Simulation summary

Y3Fe2B3O12 (Ia-3d) by r²SCAN+U → net magnetic moment 0.00 μB/atom
BiPO4 (P2_1/m) by hybrid DFT (HSE06) → calculated band gap 5.39 eV; vs experiment: optical gap = 4.2 eV (from a Tauc plot for an indirect gap, at an unstated temperature, by diffuse reflectance, on a powder)